First-principles data

CaAu₅ (F4̄3m) by DFT (PBE) -> volume 20 Å^3/atom
BaPbZr2O6 (Pmm2), +3% uniaxial strain along [001] by MACE-MPA-0 (machine-learned potential) -> volume 16 Å^3/atom
WFeCo₂P₂ (Pmc2₁), (001) in-plane biaxial strain of -3% by DFT (PBE) (remark: doubtful) -> energy relative to the unstrained structure 25.67 meV per atom
Ga7AlN8 (Cm), -1% uniaxial strain along [010] by DFT (PBE) -> calculated E_g^dir 1.964 eV
CsNa7Co2O6 (C2/m) by PBE+U -> largest local spin magnetic moment μ_spin 2.560 Bohr magnetons
Cr2SeTe (P-3m1) by HSE06 hybrid DFT -> largest local spin magnetic moment μ_spin 3.999 Bohr magnetons
KNdTe₂ (R3̄m) by DFT (PBEsol) -> mass per unit volume 5.015 g cm⁻³, average nearest-neighbor distance 3.234 Å, a-axis length 4.565 Å, unit-cell parameter c 24.13 Å, average distance from the K site to its 6 nearest neighbors 3.504 Å; vs expt.: a = 4.578, c = 24.439 Å (diffraction)
wurtzite CuI (P6₃mc) by PBE+D4 -> volume 28 Å^3/atom; vs expt.: volume = 28.51 Å³/atom (diffraction)
Mg₂CdZn₃Se₆ (P3m1), (112̄0) in-plane biaxial strain of -0.5% by CHGNet 0.3.0+D3(BJ) (machine-learned potential) -> volume 25 Å^3/atom
FeNbSe4 (P-6m2), +1.5% uniaxial strain along [11-20] by r2SCAN meta-GGA -> net spin moment 0.3 μB/atom
Ta2Nb4C3 (P-3m1), +1.5% uniaxial strain along [1-100], other dimensions held by DFT (PBEsol) (remark: doubtful) -> density of states within about 0.2 eV of the Fermi energy 0.353 states/eV per atom
TaCoW₂ (F4̄3m), (001) in-plane biaxial strain of +1% by DFT (PBEsol) (remark: not the ground state) -> density of states within about 0.2 eV of the Fermi energy 0.788 states/eV per atom, mean Fermi velocity ⟨v_F⟩ 2.769 10⁵ m/s, degree of spin polarisation around E_F 3.62 %, largest local spin magnetic moment μ_spin 1.232 Bohr magnetons, energy relative to the unstrained structure 2.880 meV per atom, average in-plane stress (σ_xx + σ_yy)/2 (tensile > 0) 3.278 GPa